Simulation summary

formula; space group; case; experiment; theory; remark; top zone-centre optical mode [cm⁻¹]
RbNaH2O2; Pm; -; -; MACE-MPA-0 (machine-learned potential); without LO-TO splitting; 3721
BAlSb₂; P4̄m2; +1.2% axial strain in the [110] direction; -; MACE-MPA-0 (machine-learned potential); without LO-TO splitting; 405
1T-niobium diselenide; -; (0001) plane strained biaxially by -3%, remaining dimensions unchanged; -; GFN1-xTB (tight binding); without LO-TO splitting; 300
ordered Sn₀.₂₅Ge₀.₇₅; P6₃mc; (0001) plane strained biaxially by +1%, remaining dimensions unchanged; -; r²SCAN; without LO-TO splitting; 257
Ruddlesden-Popper barium orthostannate; -; -; -; rigid-ion Morse (force field); without LO-TO splitting; 681
zinc(II) selenide; P6₃mc; at the lattice parameters of ZnS; unstrained ZnSe (zinc blende, F-43m): highest zone-centre phonon = 205 cm⁻¹ (powder, 300 K, Raman scattering); PET-OMAD-S (machine-learned potential); without LO-TO splitting; 290
ordered Sn₀.₅Ge₀.₅; Pmma; sheared by +0.75% between the [100] and [010] axes; -; GFN1-xTB (tight binding); without LO-TO splitting; 228
In₄PN₃; P4̄3m; -; -; PBE; without LO-TO splitting; 468
SnTiPb₂O₆; Fm3̄m; -; -; MACE-MPA-0+D3(BJ) (machine-learned potential); without LO-TO splitting; 772
aluminum diboride; P6/mmm; (101̄0) plane strained biaxially by +2.25%, remaining dimensions unchanged; unstrained AlB2 (hexagonal AlB2-type, P6/mmm): highest zone-centre phonon = 980 cm⁻¹ (Raman scattering); PBEsol; without LO-TO splitting; 962
ordered Zr₀.₅Ti₀.₅NiSi₂; Pm; -; -; PET-OMat-S (machine-learned potential); without LO-TO splitting; 410
BiSnCu₂; P6̄m2; -; -; PET-OMat-S (machine-learned potential); without LO-TO splitting; 212
InSc₅N₆; P2/m; -; -; r²SCAN; without LO-TO splitting; 653
LiTaN2; R-3m; -; -; MACE-MPA-0+D3(BJ) (machine-learned potential); without LO-TO splitting; 725
LaYGa2O6; I-42m; -; -; SevenNet-l3i5 (machine-learned potential); without LO-TO splitting; 693
zinc-blende gallium(III) arsenide; -; biaxially strained by -0.8% in the (001) plane; unstrained GaAs (F-43m): highest zone-centre phonon = 269 cm⁻¹ (far-infrared ellipsometry); Tersoff (force field); without LO-TO splitting; 356